Calculated properties

Q: What does r²SCAN give for monoclinic TiTaVCo3Ge2Bi (10-1) (Cm) (without spin polarization) (remark: may be polar)?
A: The γ_surf is 2.15 J m⁻².

Task: estimate the r²SCAN result for Mg5Zn3O8 (P4/mmm).
Answer: net magnetic moment μ 0.00 Bohr magnetons per atom

Task: estimate the r²SCAN result for cubic Mo3MgCuNa3O12 (Ia-3).
Answer: density 4.10 g/cc, energy relative to competing phases 28 meV per atom and cohesive energy (E_coh) 5.13 eV/atom

Task: estimate the r²SCAN+rVV10 result for Ga3BN4 (Cm).
Answer: E_form -0.63 eV/atom

Q: What does HSE give for monoclinic SnZn2SiN4 (Pc)?
A: The mean atomic volume is 11.8 Å³ per atom.

When AgF (Fm-3m) is measured, the volume is 14.89 Å³/atom (diffraction).
Task: estimate the r²SCAN result for rock-salt AgF (Fm-3m).
Answer: mean atomic volume 14.9 Å³ per atom

Task: estimate the HSE result for monoclinic WTaNaO6 (Cc).
Answer: net magnetic moment μ 0.00 Bohr magnetons per atom

Q: What does r²SCAN give for orthorhombic inverse perovskite Ca3GeO (100) (Pnma)?
A: The γ_surf is 0.83 J m⁻².

Task: estimate the r²SCAN result for tetragonal PdRe3Ti4 (P4/mmm).
Answer: mean atomic volume 15.0 Å³ per atom

Task: estimate the r²SCAN result for rhombohedral Zr4SrC3N2 (R-3m).
Answer: net magnetic moment μ 0.00 Bohr magnetons per atom

Q: What does r²SCAN give for rhombohedral Hf3Si2N6 (R-3m)?
A: The E_form is -1.48 eV/atom.

In experiments on PtSi (Pnma), the volume is 14.95 Å³/atom (diffraction).
Q: What does r²SCAN give for PtSi (P63/mmc)?
A: The mean atomic volume is 15.8 Å³ per atom.

Task: estimate the r²SCAN result for Ta13C12Sb (R-3m).
Answer: density 14.15 g/cc, energy relative to competing phases 38 meV per atom, cohesive energy (E_coh) 8.23 eV/atom and density of states at the Fermi energy 0.31 per eV per atom

Task: estimate the r²SCAN result for Ni12Zn9Sn2Ge (Pmmm).
Answer: bulk modulus K 164 GPa

Q: What does r²SCAN give for hexagonal AlInPd2 (P63/mmc)?
A: The net magnetic moment μ is 0.00 Bohr magnetons per atom.

Task: estimate the r²SCAN+rVV10 result for Y2HfS5 (Pnma).
Answer: density 5.35 g/cc, energy relative to competing phases -13 meV per atom and cohesive energy (E_coh) 6.05 eV/atom